First-principles data

[PBE] Ta3Nb3S4O4 (Pm) (remark: doubtful: the cell and its end members may not have kept one structure): energy of mixing ΔE_mix (reference states: Nb3S2O2 and Ta3S2O2, both in space group Pm) = 2.667 meV/atom
[PBE] CoNiSi4 (R-3m), neutral Si vacancy (4-fold site), 24-atom cell, from the pure elements: formation enthalpy = 1.87 eV
[PBE+D3(BJ)] 1T-nickel ditelluride (P-3m1), V_Ni^{×}, 27-atom cell: average outward displacement of the defect's nearest neighbors = 0.103 angstrom, largest displacement magnitude among host-lattice atoms = 0.107 angstrom
[PBEsol] WRu3 (P63/mmc), (0001) face, 6.5 Å film: surface formation energy = 2.93 J/m^2
[PBE] BaMg2Tl (Fm-3m), Hg_Tl, 1 in 8: average DOS within approximately ±0.4 eV of the Fermi level = 0.408 states/eV per atom
[PBEsol] Mg2CdO3 (I4/mmm), (110) face, 6.7 Å film: calculated VBM–CBM gap = 1.42 eV
[LDA] GeSi2 (P3m1), V_Si^{×} (next to 1 Ge and 3 Si), 24-atom cell, Ge-rich (remark: doubtful: it includes the strain energy of another functional's geometry): formation enthalpy = 3.10 eV
[PW91] rutile-type zirconia, (100) face, 12.3 Å film: calculated VBM–CBM gap = 3.67 eV; vs measured: bulk ZrO2 (phase not stated): band gap = 5.8 eV
[LDA] Ti3CN2 (C2/m) (remark: doubtful: it includes the strain energy of another functional's geometry): formation energy per atom = -1.84 eV atom⁻¹
[PBE] orthorhombic cobalt ditelluride (Pnnm): unit-cell edge length a = 5.341 angstrom, b = 6.299 angstrom, lattice parameter c = 3.921 angstrom; vs measured: a = 5.318, b = 6.319, c = 3.886 Å (single crystal, 293 K, single-crystal X-ray diffraction, on the paper's own axes)
[HSE06@PBE] Pb3CdZnSe5 (Cm): calculated VBM–CBM gap = 1.01 eV
[revPBE] rubidium dihydrogen phosphate (P21/m) (remark: doubtful: it includes the strain energy of another functional's geometry): formation energy per atom = -1.72 eV atom⁻¹; vs measured: RbH2PO4 (I-42d): formation enthalpy = -1569.7 kJ/mol (298 K)